Computed values

We ran the RPA on formation and cohesion (on r2SCAN's orbitals) on SrIn2 [P63/mmc] (remark: from fcc In) and found that its compound formation energy from RPA total energies is -0.51 eV atom⁻¹. When BiTe3 [R-3m] is calculated with the RPA on formation and cohesion (on r2SCAN's orbitals), the compound formation energy from RPA total energies is -0.10 eV atom⁻¹ and the RPA atomization energy per atom is 2.40 eV atom⁻¹. We ran the RPA on formation and cohesion (on r2SCAN's orbitals) on KSb [P21/c] and found that its compound formation energy from RPA total energies is -0.52 eV atom⁻¹. In experiments on KSb (P21/c), the formation enthalpy is -82.42 kJ/mol, or -0.4271 eV/atom (298.15 K, National Bureau of Standards selected value). When TaVO4F2 [P1] is calculated with the RPA on formation and cohesion (on r2SCAN's orbitals), the compound formation energy from RPA total energies is -2.74 eV atom⁻¹. We ran the RPA on formation and cohesion (on r2SCAN's orbitals) on VMnB2 [Amm2] (remark: from α-Mn) and found that its compound formation energy from RPA total energies is -0.59 eV atom⁻¹. When Sr3(AsO4)2 [R-3m] is calculated with the RPA on formation and cohesion (on r2SCAN's orbitals) (remark: from grey As), the compound formation energy from RPA total energies is -2.61 eV atom⁻¹. As measured, it has a formation enthalpy of -3317.1 kJ/mol (298 K). We ran the RPA on formation and cohesion (on r2SCAN's orbitals) on SiP2O7 [R-3] and found that its compound formation energy from RPA total energies is -2.48 eV atom⁻¹ and its RPA atomization energy per atom is 5.32 eV atom⁻¹. When 3R-CuScO2 is calculated with the RPA on formation and cohesion (on r2SCAN's orbitals), the compound formation energy from RPA total energies is -2.63 eV atom⁻¹ and the RPA atomization energy per atom is 5.66 eV atom⁻¹.